Simulation summary

Calculations on the lutetium indium aluminum oxide LuInAl2O6 [#123] with r2SCAN meta-GGA yield a mass density of 7.463 g/cc, a mean NN distance of 1.979 Å, a lattice parameter a of 5.171 Å, a lattice parameter c of 3.659 Å and a ⟨dNN⟩ (In site, 12-fold coordination) of 2.590 Å.

Calculations on the Mn-Rh-Ga compound MnRh5Ga6 [#71] with DFT (PBEsol) yield a mass density of 10.39 g/cc, a mean NN distance of 2.542 Å, a lattice parameter a of 4.198 Å, a lattice parameter b of 5.962 Å, a lattice parameter c of 12.61 Å and a ⟨dNN⟩ (Rh site, 8-fold coordination) of 2.587 Å.

With r2SCAN meta-GGA, we obtain for Pb2FeNbO6 [Fm-3m] (remark: not the ground state) a mass density of 8.558 g/cc, a mean NN distance of 2.157 Å, a lattice parameter a of 7.998 Å and a ⟨dNN⟩ (Fe site, 6-fold coordination) of 2.013 Å. Measurements on PbNb0.5Fe0.5O3 (alloy, rhombohedral perovskite, R3m) find a density of 8.47 g/cm³ (ceramic, 298 K, X-ray density, X-ray diffraction).

With HSE06 hybrid DFT, we obtain for the cadmium vanadium oxide CdV2O6 [#38] a mass density of 3.321 g/cc, a mean NN distance of 1.770 Å, a lattice parameter a of 5.173 Å, a lattice parameter b of 5.888 Å, a lattice parameter c of 10.19 Å and a ⟨dNN⟩ (Cd site, 5-fold coordination) of 2.249 Å. In experiments on CdV2O6 (C2/m), the density is 4280 kg/m³.

Calculations on the rubidium cobalt fluoride Rb2CoF6 [#225] with r2SCAN meta-GGA yield a mass density of 3.784 g/cc, a mean NN distance of 2.107 Å, a lattice parameter a of 8.451 Å and a ⟨dNN⟩ (Rb site, 12-fold coordination) of 2.999 Å. In the lab, Rb2CoF6 (Fm-3m) shows a = 8.46 Å (diffraction).

With HSE06 hybrid DFT, we obtain for the potassium copper titanium selenide K2Cu2TiSe4 [#21] a mass density of 4.196 g/cc, a mean NN distance of 2.644 Å, a lattice parameter a of 5.798 Å, a lattice parameter c of 5.790 Å and a ⟨dNN⟩ (Cu site, 4-fold coordination) of 2.470 Å.

Calculations on the hafnium iron germanide HfFeGe [#194] with r2SCAN meta-GGA yield a mass density of 10.77 g/cc, a mean NN distance of 2.580 Å, a lattice parameter a of 4.209 Å, a lattice parameter c of 6.169 Å and a ⟨dNN⟩ (Hf site, 14-fold coordination) of 2.908 Å.

With DFT (PBEsol), we obtain for MnCo2Al3 [P4/mmm] a mass density of 6.026 g/cc, a mean NN distance of 2.458 Å, a lattice parameter a of 2.817 Å, a lattice parameter c of 8.810 Å and a ⟨dNN⟩ (Co site, 8-fold coordination) of 2.443 Å.